We ran r2SCAN on the Fe-Pd-Ni compound FePd₂Ni (space group P2/m, no. 10) and found that its magnetic moment per atom is 1.14 μB per atom.
We ran r2SCAN on ZrAu4 (space group I4/m) (+2% biaxial strain in the (001) plane) and found that its a-axis length is 6.761 Å, its lattice parameter c is 3.976 Å, its mass density is 16.07 g/cm³, its average distance from each atom to its closest neighbor is 2.862 Å, its shortest Au nearest-neighbour distance is 2.850 Å and its longest Au–X distance (X = first-shell neighbor) is 3.104 Å.
When Sn6GeSi5 (space group P3m1) is calculated with GFN1-xTB (tight binding) (remark: without LO-TO splitting), the highest Γ-point phonon frequency is 426 1/cm.
When the Au-Zn-Ga compound Au₆ZnGa (space group Cmmm, no. 65) is calculated with BEEF-vdW, the atomic volume is 17.9 Å^3/atom.
We ran WC on ordered AlP₀.₂₅As₀.₇₅ (space group Amm2, no. 38) and found that its m_e* is 0.30 mₑ.
When the Ti-Ir-Co-Cu compound TiIrCoCu (space group F4̄3m, no. 216) is calculated with LDA, the magnetic moment per atom is 0.06 μB per atom.
When Cu₂FeSiS₄ (space group Pmn2₁, no. 31) (90° spin-spiral state) is calculated with PBEsol+U, the maximum local spin moment is 3.301 μB. Measurements on Cu2FeSiS4 (Pmn21) find an ordered moment of 2.9 μB (for Fe, give or take 0.1, at 2 K, by neutron diffraction, on a powder).
We ran PBEsol on Y3Lu3Ta2O14 (space group C2) (+2.4% shear strain between [010] and [001]) and found that its hole effective mass m_h* harmonically averaged over directions is 1.782 mₑ, its strain-induced change in total energy is 2.245 meV/atom and its σ_shear is 2.318 GPa.
When TaMo3Se6Te2 (space group Cm) (+2% uniaxial strain along [100]) is calculated with HISS, the calculated band gap is 0.00 eV.
We ran PBEsol on VS2 (space group Pa-3) (spins up-up-down-down) and found that its magnetic moment per atom is 0.00 μB per atom.
When zinc copper aluminum oxide (ZnCuAl₄O₈) (space group F4̄3m, no. 216) is calculated with PBEsol+U, the calculated band gap is 0.00 eV.
When bismuth diselenide (space group C2/m, no. 12) ((001)-plane biaxial strain: +1.5%) is calculated with r²SCAN+D3(BJ), the hole effective mass m_h* harmonically averaged over directions is 0.246 mₑ, the strain-induced change in total energy is 3.844 meV/atom and the average in-plane stress (tensile positive) is 1.492 GPa.
When InB₅N₃P₃ (space group Cm, no. 8) is calculated with PBEsol, the density of states N(E) averaged over approximately E_F ± 0.4 eV is 0.075 states/eV per atom.
When the Ag-Al compound Ag₃Al₅ (space group Cm, no. 8) ((001)-plane biaxial strain: +1%) is calculated with EAM (force field), the strain-induced change in total energy is 1.392 meV/atom and the average in-plane stress (tensile positive) is 1.277 GPa.
We ran PET-OMAD-S (machine-learned potential) on Ga₄Al₃P₆As (space group R3m, no. 160) ((101̄0)-plane biaxial strain: +1%) and found that its strain-induced change in total energy is 1.940 meV/atom and its average in-plane stress (tensile positive) is 1.502 GPa.
We ran EAM (force field) on Pt10CuNi (space group P2/m) (remark: without LO-TO splitting) and found that its highest Γ-point phonon frequency is 196 1/cm.
When ordered Ga₀.₂Al₀.₈Sb (space group I4̄m2, no. 119) is calculated with vdW-DF-C09, the hole effective mass m_h* harmonically averaged over directions is 0.150 mₑ.
When B5AlSb3As3 (space group P3m1) is calculated with MACE-MPA-0 (machine-learned potential), the lowest zone-center optical phonon frequency (negative if imaginary) is 36.06 1/cm.
When the Mo-Ru-Co-Al compound MoRu₅CoAl₅ (space group I4̄m2, no. 119) is calculated with PBEsol, the calculated band gap is 0.00 eV.
We ran r2SCAN on the Cr-Fe-Co compound Cr₁₀FeCo (space group I4/mmm, no. 139) (remark: doubtful) and found that its ΔE_f is 0.20 eV per atom.
When the Mo-Co-Pt compound MoCo₂Pt (space group I4/mmm, no. 139) is calculated with TPSS (remark: doubtful: it includes the strain energy of another functional's geometry), the ΔE_f is 0.02 eV per atom.
We ran HSEsol on the Sc-Ir-In compound ScIr₂In (space group Fm3̄m, no. 225) and found that its calculated band gap is 0.00 eV.
When the Co-Pt-Pd compound CoPt₂Pd₃ (space group R32, no. 155) is calculated with r2SCAN, the magnetic moment per atom is 0.68 μB per atom.
When Ti2IrCo (space group R-3m) is calculated with PBEsol+DMFT, the largest lasting magnetic moment of any d shell in the paramagnetic regime is 0.849 μB, the maximum instantaneous local moment of a d shell is 1.600 μB and the mass enhancement m*/m is 2.151.
We ran SG4 on Zr2MnCu (space group Immm) and found that its atomic volume is 16.2 Å^3/atom.
We ran PBEsol on the Mg-Sc-Au compound MgSc₃Au₂ (space group P4/mmm, no. 123) and found that its calculated band gap is 0.00 eV.
When the Hf-Ni-Zn-Ga compound Hf₂Ni₄ZnGa (space group P3̄m1, no. 164) (under uniaxial strain of -0.8% in the [11̄00] direction) is calculated with r2SCAN, the atomic volume is 14.0 Å^3/atom.
We ran PBEsol on titanium selenide (Ti₃Se₄) (space group C2/m, no. 12) (P = 4 GPa) and found that its longest Ti–X distance (X = first-shell neighbor) is 2.663 Å and its relative volume variation is -4.232 %.
We ran vdW-DF2 on the Mo-Ir-Cu compound Mo₃Ir₂Cu₃ (space group R32, no. 155) and found that its density of states N(E) averaged over approximately E_F ± 0.2 eV is 0.712 states/eV per atom.
When AuSnBi (space group R-3m) is calculated with r²SCAN-L (remark: doubtful: it includes the strain energy of another functional's geometry), the ΔE_f is 0.01 eV per atom.
When zirconium(IV) oxide (space group Pbcn, no. 60) is calculated with MACE-MPA-0 (machine-learned potential), the ΔE_f is -3.50 eV per atom. Experiment gives ZrO2 (baddeleyite, P21/c) a formation enthalpy of -1100.6 kJ/mol.
We ran HSEsol+SOC on C₄H₈N₁₂Se₆ (space group P2₁/c, no. 14) and found that its calculated band gap is 0.24 eV.